Calculated properties

With PET-MAD-S 1.6 (machine-learned potential), we obtain for a substitutional Cd impurity at the Ga site (site 3 of 3) in orthorhombic Ga4Zn3Ca2Si (No. 21) (1 in 12) a ΔE_sub of 0.54 eV.
Calculations on the rhombohedral Ir2Sc4Si(0001) surface (No. 166) (14.6 Å film) with vdW-DF-cx yield a work function of 1.92 eV.
With DFT-HSE06, we obtain for the hexagonal GaIr3Y2(10-10) surface (No. 194) (9.5 Å film) a work function of 3.31 eV.
Calculations on a neutral Ti antisite on the Zr site in rhombohedral ZrTiCN (No. 160) (28-atom cell, from the pure elements) with TPSS (remark: doubtful: it includes the strain energy of another functional's geometry) yield an E_form of 0.22 eV.
With MACE-MPA-0 (machine-learned potential), we obtain for trigonal TaBaSbO6 (No. 149) a ΔEf of -2.61 eV/atom.
With OFR2, we obtain for tetragonal CuAu2 (No. 139) a mean density of states in a window of roughly ±0.4 eV centred on EF of 0.283 states/eV per atom.
With DFT-PBEsol, we obtain for rhombohedral Cd4NaAs3 (No. 166) a volume per atom of 23.8 Å^3/atom. In experiments on Cd4NaAs3 (R-3m), the volume is 24.12 Å³/atom (200 K, diffraction).
Calculations on the monoclinic Mo2Nb6Ta(1 0 0) surface (No. 12) (19.5 Å film) with DFT-HSE06 (remark: doubtful: it includes the strain energy of another functional's geometry) yield a surface energy γ of 3.01 J m-2.
With PET-OMAD-S (machine-learned potential), we obtain for a neutral Ga antisite on the As site (site 2 of 3) in monoclinic Al2Ga4P3As3 (No. 6) (24-atom cell, from the pure elements) an E_form of 1.91 eV.
Calculations on tetragonal MgNaAsO4 (No. 82) with DFT-r2SCAN yield a lattice parameter a of 5.243 Å and a unit cell dimension c of 7.700 Å.
With OFR2, we obtain for W substituting for Zr in Zr3Mo3N4 (R32) (1 in 12) (remark: doubtful: it includes the strain energy of another functional's geometry) a ΔE_sub of 2.46 eV.
With DFT-PBEsol, we obtain for the AlB2-type terbium diboride(10-11) surface (9.0 Å film) an average nearest-neighbor distance ⟨dNN⟩ of 2.041 Å, an extent of the slab's atomic coordinates along the surface normal of 6.962 Å and a minimum interatomic distance of 1.756 Å.